{"formula": "AsKSe2", "sg": "Cc", "case": "on the r2SCAN+rVV10 structure", "xc": "G0W0 and the Bethe-Salpeter equation, for the lowest exciton, which may be dark or indirect", "remark": "estimated for the indirect exciton, with the direct one at 2.55 eV", "computed optical band gap [eV]": 2.46}
{"formula": "α-B4CaO7", "xc": "DFT-HSE06", "computed energy band gap [eV]": 7.5}
{"formula": "huebnerite MnO4W", "case": "on the r2SCAN+U structure", "xc": "mTASK", "computed lowest direct bandgap [eV]": 2.91}
{"formula": "Re4Si7", "sg": "Cm", "xc": "r2SCAN0", "computed lowest direct bandgap [eV]": 1.24, "expt.": "ReSi1.75 (alloy, triclinic, P1): smallest direct gap 0.36 eV (298 K, optical measurements)"}
{"formula": "AlB2-type TaB2", "sg": "P6/mmm", "xc": "revPBE+D3", "bulk modulus K [GPa]": 325, "expt.": "bulk modulus 336.3 GPa (AlB2-type hexagonal, powder, equation of state from high-pressure X-ray diffraction)"}
{"formula": "orthorhombic Ag2O4S", "sg": "Fddd", "xc": "revPBE", "volume [Å3/atom]": 17, "expt.": "volume 13.40 Å³/atom (diffraction)"}
{"formula": "KSbSe2", "sg": "P-1", "xc": "r2SCANh", "volume [Å3/atom]": 31, "expt.": "volume 30.48 Å³/atom (diffraction)"}
{"formula": "tetragonal F2HK", "xc": "SCAN", "E_f [eV/atom]": -2.4, "expt.": "formation enthalpy -2.4037 eV/atom (α, 298 K)"}
{"formula": "CoSb3", "sg": "Im-3", "xc": "DFT (LDA)", "vL [km/s]": 4.91, "shear wave velocity [km/s]": 2.89, "Debye temp. [K]": 338, "expt.": "longitudinal speed of sound 4.76 km/s (skutterudite, 298 K, 99% dense), transverse speed of sound 2788 m/s, or 2.788 km/s, Debye temperature 307 K (skutterudite, 298 K, from elastic constants, 99.5% dense)"}
{"formula": "zincblende SeZn", "sg": "F-43m", "xc": "PBE0", "νTO(Γ) [cm-1]": 203, "expt.": "zone-centre TO phonon 205 cm⁻¹ (zincblende, single crystal, 300 K, Raman scattering)"}
{"formula": "Si2U", "sg": "I4_1/amd", "xc": "DFT-r2SCAN", "binding energy per atom relative to free atoms [eV/atom]": 5.35}
{"formula": "rhombohedral TiF3", "sg": "R-3c", "xc": "BEEF-vdW", "net magnetic moment μ [μB per atom]": 0.2}
{"formula": "INa", "sg": "Fm-3m", "xc": "DFT (LDA)", "E_f [eV/atom]": -1.3, "expt.": "formation enthalpy -287.9 kJ/mol (298 K, thermochemical table)"}
{"formula": "La3S4", "sg": "I-43d", "xc": "revPBE+D3", "lattice parameter along the a axis [Å]": 8.602, "expt.": "a = 8.748 Å (Th3P4 type)"}
{"formula": "B3Cr5", "sg": "I4/mcm", "xc": "DFT-r2SCAN", "E_f [eV/atom]": -0.3, "expt.": "formation enthalpy -248.9 kJ/mol (tetragonal, 298 K)"}
{"formula": "beta-B2HfO5", "xc": "DFT-HSE06", "computed lowest direct bandgap [eV]": 6.44}
{"formula": "Cs2Hg3S4", "sg": "Ibam", "xc": "DFT-r2SCAN", "lattice parameter along the a axis [Å]": 6.342, "b lattice parameter [Å]": 11.797, "lattice parameter c [Å]": 14.575, "expt.": "a = 6.278, b = 11.601, c = 14.431 Å (293 K, diffraction, on the paper's own axes)"}
{"formula": "infinite-layer LaNiO2", "xc": "DFT-r2SCAN", "lattice parameter along the a axis [Å]": 3.957, "lattice parameter c [Å]": 3.356, "expt.": "a = 3.958, c = 3.363 Å (infinite-layer tetragonal, 300 K, powder XRD)"}
{"formula": "HfInPd2", "sg": "Fm-3m", "xc": "BEEF-vdW", "volume [Å3/atom]": 18}
{"formula": "orthorhombic PtSi", "case": "on the r2SCAN structure", "xc": "RPA", "binding energy per atom relative to free atoms [eV/atom]": 5.65}
{"formula": "C6Cr23", "sg": "Fm-3m", "xc": "vdW-DF-cx", "spin moment of chromium [Bohr magnetons]": 0.00}
{"formula": "wurtzite SZn", "xc": "DFT (LDA)", "remark": "of the electrons alone, at long wavelengths", "n": 2.47, "birefringence": 0.0268, "expt.": "SZn (sphalerite, F-43m): refractive index 2.368 (visible); SZn (wurtzite, P63mc): size of the birefringence 0.02"}
{"formula": "orpiment (As2S3)", "sg": "P2_1/c", "xc": "r2SCAN+D4", "lattice parameter along the a axis [Å]": 4.323, "b lattice parameter [Å]": 9.697, "lattice parameter c [Å]": 12.187, "lattice parameter β [degrees]": 110.29, "expt.": "a = 4.263, b = 9.606, c = 12.184 Å (monoclinic alpha (orpiment), 300 K, P21/c setting, synchrotron powder XRD, on the paper's own axes)"}
{"formula": "KLuO8W2", "sg": "C2/c", "xc": "DFT (LDA)", "E_f [eV/atom]": -2.9}
{"formula": "Ca2Fe2O5", "sg": "Pnma", "xc": "DFT-PBEsol", "elastic stiffness coefficient c33 [GPa]": 199, "elastic stiffness coefficient c44 [GPa]": 60.8, "elastic stiffness coefficient c66 [GPa]": 57.9}
{"formula": "Nb5Si3", "sg": "I4/mcm", "xc": "optB86b-vdW", "volume [Å3/atom]": 16, "expt.": "volume 16.03 Å³/atom (diffraction)"}
{"formula": "C2K2MgO6", "sg": "R-3m", "xc": "AM05", "volume [Å3/atom]": 12}
{"formula": "KBaB5O9", "sg": "P21/c", "xc": "r2SCAN+rVV10", "binding energy per atom relative to free atoms [eV/atom]": 6.54}
{"formula": "Ni2Sc", "sg": "Fd-3m", "xc": "r2SCAN+rVV10", "lattice parameter along the a axis [Å]": 6.826, "expt.": "a = 6.926 Å (C15 Cu2Mg type)"}
{"formula": "EuGa2Se4", "sg": "Fddd", "xc": "rev-vdW-DF2", "remark": "in its own antiferromagnetic order", "net magnetic moment μ [μB per atom]": 0.0}
{"formula": "columbite MnNb2O6", "xc": "DFT-PBEsol", "static dielectric constant κ": 28, "expt.": "static permittivity 22.4 (ceramic, microwave frequency)"}
{"formula": "rocksalt CaSe", "xc": "SCAN", "bulk modulus K [GPa]": 53, "expt.": "bulk modulus 51 GPa"}